First-principles data

* CdHgPBr in No. 25, +0.5% [010] uniaxial strain: PBEsol longest distance from Br to its first shell of neighbours 3.072 Å, mean transverse strain -0.181 %
* CuGaSSe in No. 9, under biaxial strain of +1.2% in the (100) plane: PBE energy relative to the unstrained cell 2.426 meV/atom, mean in-plane stress, positive in tension 1.576 GPa
* RbTlMg2F6 in No. 123: PBEsol volume 13 Å³ per atom
* FeAl in No. 221, under biaxial strain of +1% in the (001) plane: CHGNet 0.3.0 (machine-learned potential) volume 12 Å³ per atom [experiment: unstrained FeAl (Pm-3m): volume = 12.32 Å³/atom (diffraction)]
* InScN2 in No. 8: r2SCAN energy of formation -1.0 eV per atom
* ZnCdTe2 in No. 123: r2SCAN volume 26 Å³ per atom
* antifluorite Li2Se, (110)-plane biaxial strain: +1.5%, cell clamped out of plane: PBE lowest optical phonon at the zone centre (negative if imaginary) 250.1 cm⁻¹, mean electronic relative permittivity 4.329, long-wavelength refractive index (mean over directions) 2.081
* Ge2N2O in Imm2, +3% uniaxial strain along [010]: PBE longest distance from Ge to its first shell of neighbours 1.871 Å, mean transverse strain -0.597 %
* MgSiSb2 in No. 166: PBEsol density of states within about 0.2 eV of the Fermi level 0.513 states/eV per atom
* W2S3Se in No. 26: PET-OMAD-S+D3(BJ) (machine-learned potential) energy of formation -0.9 eV per atom
* CoTaSi2 in No. 47: r2SCAN density of states within about 0.2 eV of the Fermi level 0.631 states/eV per atom, mean Fermi velocity 3.443 10⁵ m/s
* BaSrHfZrO6 in No. 10: r2SCAN lattice constant a 5.859 Å, lattice constant b 4.177 Å, lattice constant c 5.862 Å, density 6.837 g/cm³, mean distance to the nearest neighbour 2.219 Å, β of the conventional cell 90.33 °
* LiNb2AgO6 in No. 155, +1% [0001] uniaxial strain: PBEsol energy relative to the unstrained cell 0.547 meV/atom, uniaxial stress, positive in tension 1.771 GPa
* AgSb3 in No. 221: PBEsol (remark: doubtful) density of states within about 0.2 eV of the Fermi level 0.600 states/eV per atom, mean Fermi velocity 6.423 10⁵ m/s
* MgCd3Te4 in P3m1, +1% uniaxial strain along [11-20]: PBE+D3 energy relative to the unstrained cell 0.364 meV/atom, uniaxial stress, positive in tension 0.305 GPa
* MgSr2TeO6 in No. 123, P4/mmm configuration, 67% heteroatomic pairs: vdW-DF-cx (remark: doubtful: it includes the strain energy of another functional's geometry) energy relative to the Fm-3m order 132.3 meV/atom